| compound | space group | case | method | result | lab value |
|---|---|---|---|---|---|
| CrHfN<sub>3</sub>Zr | No. 107 | - | DFT (PBE) | electronic density of states near the Fermi level (within about 0.2 eV) 0.338 states/eV per atom; spin polarization near the Fermi level 5.00 % | - |
| Sc2NiZn | P63cm | - | DFT (PBE) | highest spin moment of any atom 0.000 μB | - |
| Hf<sub>2</sub>O<sub>8</sub>SiSn | No. 119 | biaxial ε<sub>∥</sub> = +1.5%, (001) plane | DFT-LDA | strain energy 6.179 meV atom⁻¹; mean in-plane normal stress in the tension-positive convention 5.516 GPa | - |
| O<sub>3</sub>SrTi | No. 127 | biaxial ε<sub>∥</sub> = -0.8%, (110) plane | DFT (PBEsol) | V/N 11.7 Å³/atom | unstrained O3SrTi (Pm-3m): volume = 11.91 Å³/atom (diffraction) |
| MgMnSeTe | Pmm2 | - | DFT-LDA | V/N 27.3 Å³/atom | - |
| Ge<sub>2</sub>NbNiSi<sub>2</sub> | No. 5 | at a pressure of 20 GPa | r2SCAN meta-GGA | V/N 13.1 Å³/atom | - |
| Co<sub>2</sub>GePd<sub>2</sub>Si<sub>3</sub> | No. 6 | - | PET-OMat-S (machine-learned potential) | V/N 13.8 Å³/atom | - |
| Ba<sub>3</sub>MnNb<sub>2</sub>O<sub>9</sub> | No. 164 | - | r2SCAN meta-GGA | magnetization M 0.33 μ_B/atom | saturation moment per atom = 0.3267 μB (polycrystal, in a saturating field, 1.5 K, dc magnetization up to 35 T) |